DFT results

P (#10)
functional: r²SCAN+D3(BJ)
cell volume per atom: 19.9 Å³ per atom
experiment: P (Cmce): volume 19.03 Å³/atom (293 K, diffraction)

Ca3SiO5 (#215)
functional: r²SCAN+D4
cell volume per atom: 13.5 Å³ per atom
experiment: Ca3SiO5 (Cm): volume 13.36 Å³/atom (diffraction)